Computed values

Crystal, Space group, Case, Functional, Remark, Mean atomic volume [Å3/atom], observed
Ga4PAs3, Amm2, -, SevenNet-l3i5 (machine-learned potential), -, 22.9, -
NiSi2, I4/mcm, +1.6% biaxial strain in the (001) plane, MACE-MPA-0 (machine-learned potential), -, 12.9, unstrained NiSi2 (Fm-3m): volume 13.17 Å³/atom (diffraction)
Cu3In5, Pm, -, PET-OMat-S (machine-learned potential), -, 20.7, -
α-gallium, -, -, r2SCAN+rVV10, -, 18.9, volume 19.59 Å³/atom (diffraction)
ordered WS1.25Se0.75, Cm, "ordered, space group Cm, 40% unlike pairs", GFN1-xTB (tight binding), -, 17.6, -
cubic double perovskite Ba2CaMoO6, -, -, r2SCAN, -, 14.8, volume 14.71 Å³/atom (diffraction)
PbPd3Te4, Pmmm, -, MACE-MPA-0 (machine-learned potential), doubtful: it relaxed to a cell whose proportions differ from the given one's by over 8%, 30.3, -
27R-silicon carbide, R3m, [1-100] axis strained uniaxially by -0.8%, PET-OMat-S (machine-learned potential), -, 10.4, "unstrained SiC (27-layer polytype, R3m): volume 10.34 Å³/atom (diffraction)"